When trigonal Te in P3221 (+1.6% uniaxial strain along [11-20]) is calculated with r²SCAN+D3(BJ)-ATM (remark: without LO-TO splitting), the top zone-centre optical mode is 141 cm⁻¹. Measurements on unstrained Te (trigonal, P3121) find a highest zone-centre phonon of 140 cm⁻¹ (300 K, Raman scattering).